DFT results

* AlGaS2Se [Cmc21, No. 36], +1.6% (010) biaxial strain, out-of-plane dimension fixed: HSE06+D3 theoretical band gap 3.21 eV
* Mo2O2ICl7 [P1], at 2 GPa: M06-SX theoretical band gap 1.42 eV
* Cu5WSi4 [P4/mmm]: HSE06 hybrid DFT theoretical band gap 0.00 eV
* ordered Sn0.5Ge0.25Si0.25O2 [I-4, No. 82]: MS2 theoretical band gap 2.07 eV
* C4H4AlI3N2 [P-1, No. 2]: HSEsol+SOC theoretical band gap 2.99 eV
* MnPt9Au2 [P4/mmm]: optB88-vdW theoretical band gap 0.00 eV
* Ba3BiAs4 [Immm, No. 71]: DFT (PBEsol) theoretical band gap 0.00 eV
* Ta4Hf5 [P-3m1, No. 164]: HSE06 hybrid DFT theoretical band gap 0.00 eV
* NbMoTe4 [Amm2, No. 38], -0.8% uniaxial deformation along [100]: HSE06 hybrid DFT theoretical band gap 0.00 eV
* Lu2Hf2O7 (lutetium hafnate) [C2/m, No. 12]: DFT (PBEsol) theoretical band gap 4.01 eV
* Hf2SnS5Te [P3m1], +3% biaxial strain in the (0001) plane: rev-vdW-DF2 theoretical band gap 0.00 eV
* GdAgOSe [P4/nmm, No. 129], fixed LaAgOSe cell: HSE06 hybrid DFT theoretical band gap 1.81 eV
* WAlO4 [Imm2]: N12 theoretical band gap 0.00 eV
* In5N4P [R3m, No. 160], -1% uniaxial deformation along [11-20]: DFT (PBEsol) theoretical band gap 0.00 eV
* CaI2 [Pnma]: PBEsol+U theoretical band gap 3.47 eV [observed: CaI2 (P-3m1): band gap 6.0 eV]
* 1T-titanium ditelluride, -0.5% uniaxial deformation along [11-20]: HISS theoretical band gap 0.00 eV [observed: unstrained TiTe2 (P-3m1): band gap 0 eV (metallic, no gap)]